AlBAs2 (P-6m2)
functional: PBE+D3(BJ)
cell volume per atom: 21.3 A^3/atom

rock salt InN
functional: SCAN
cell volume per atom: 12.6 A^3/atom
experiment: InN (P63mc): volume = 15.39 Å³/atom (diffraction)

MgZn7Te8 (magnesium zinc telluride) (Pm)
functional: GGA-PBEsol
cell volume per atom: 28.7 A^3/atom

Se5S (P1), +2% uniaxial strain along [001]
functional: r²SCAN+D3(BJ)
cell volume per atom: 27.0 A^3/atom

Sn5MgO6 (tin magnesium oxide) (P4mm), under biaxial strain of -0.8% in the (001) plane
functional: LDA
cell volume per atom: 16.7 A^3/atom

LaFe2Si2 (lanthanum iron silicide) (I4/mmm)
functional: GGA-PBE
cell volume per atom: 16.3 A^3/atom

HfZrCSe (R3m), under biaxial strain of +2.4% in the (0001) plane
functional: GGA-PBEsol
cell volume per atom: 16.4 A^3/atom

V2WMoTe8 (P-6m2)
functional: rev-vdW-DF2
cell volume per atom: 25.2 A^3/atom

KMnS2 (C2/c), +1.6% uniaxial strain along [100]
functional: SevenNet-l3i5 (machine-learned potential)
cell volume per atom: 24.0 A^3/atom

Mo3ReS5Se3 (P3m1), uniaxial strain ε = -1.2% along [11-20]
functional: r²SCAN+D3(BJ)
cell volume per atom: 18.5 A^3/atom

Zn2HfSnO6 (P21/c), -3% biaxial strain in the (010) plane
functional: MACE-MPA-0 (machine-learned potential)
cell volume per atom: 11.1 A^3/atom

intermetallic TiCo (Pm-3m)
functional: LDA
remark: not the ground state; doubtful
cell volume per atom: 12.2 A^3/atom

Ga2PAs (Pmn21), under biaxial strain of +2% in the (001) plane
functional: GFN1-xTB (tight binding)
cell volume per atom: 23.7 A^3/atom

RbNa2FeO3 (rubidium sodium iron oxide) (Pnma)
functional: PBE+U
cell volume per atom: 16.0 A^3/atom

D022 NbAl3 (I4/mmm)
functional: GGA-PBEsol
cell volume per atom: 15.7 A^3/atom

Cd3SeTe2 (C2), under biaxial strain of +3% in the (001) plane
functional: PET-OMAD-S (machine-learned potential)
cell volume per atom: 29.2 A^3/atom

AgAlO2 (P63/mmc), +0.5% biaxial strain in the (0001) plane
functional: GGA-PBEsol
cell volume per atom: 11.0 A^3/atom
experiment: unstrained AgAlO2 (P63/mmc): volume = 11.09 Å³/atom (diffraction)

AuCdSb (F-43m)
functional: LDA
cell volume per atom: 22.7 A^3/atom

B2PN (P-4m2), under biaxial strain of -1.6% in the (001) plane
functional: GGA-PBEsol
cell volume per atom: 8.4 A^3/atom

intermetallic Ti3Ta3Ru4Cu2 (P-3m1), under biaxial strain of -1.2% in the (0001) plane
functional: PET-OMAD-S (machine-learned potential)
cell volume per atom: 14.5 A^3/atom

In2AlPSb2 (P3m1)
functional: PBE+D4
cell volume per atom: 29.9 A^3/atom

beta-HfNCl, under biaxial strain of +2.4% in the (0001) plane
functional: PBE+D3(BJ)
cell volume per atom: 17.5 A^3/atom

CrTaAs2Cl2 (P-6m2)
functional: rev-vdW-DF2
cell volume per atom: 18.8 A^3/atom

Pd3Nb2Te8 (Pbam)
functional: PET-OMat-S (machine-learned potential)
cell volume per atom: 28.6 A^3/atom

CsI (cesium iodide) (Fm-3m)
functional: GGA-PBEsol
cell volume per atom: 55.9 A^3/atom
experiment: CsI (Pm-3m): volume = 47.62 Å³/atom (diffraction)

L10 AuPd (P4/mmm)
functional: GGA-PBE
cell volume per atom: 16.6 A^3/atom

cubic GeSe
functional: LDA
cell volume per atom: 20.9 A^3/atom
experiment: GeSe (Pnma): volume = 22.91 Å³/atom (diffraction)

face-centered cubic Ru
functional: GGA-PBE
cell volume per atom: 13.9 A^3/atom
experiment: Ru (P63/mmc): volume = 13.57 Å³/atom (diffraction)

rock salt MgS (Fm-3m)
functional: AM05
cell volume per atom: 17.4 A^3/atom
experiment: volume = 17.61 Å³/atom (diffraction)

HfWSe5 (hafnium tungsten selenide) (I4mm)
functional: PET-OMat-S (machine-learned potential)
cell volume per atom: 40.8 A^3/atom

CsPbBr3 (cesium lead bromide) (Amm2), uniaxial strain ε = +1.2% along [010]
functional: LDA
cell volume per atom: 37.2 A^3/atom
experiment: unstrained CsPbBr3 (Pnma): volume = 39.83 Å³/atom (diffraction)

orthorhombic Ag3Sn
functional: PET-OMAD-S (machine-learned potential)
cell volume per atom: 18.1 A^3/atom
experiment: volume = 18.49 Å³/atom (diffraction)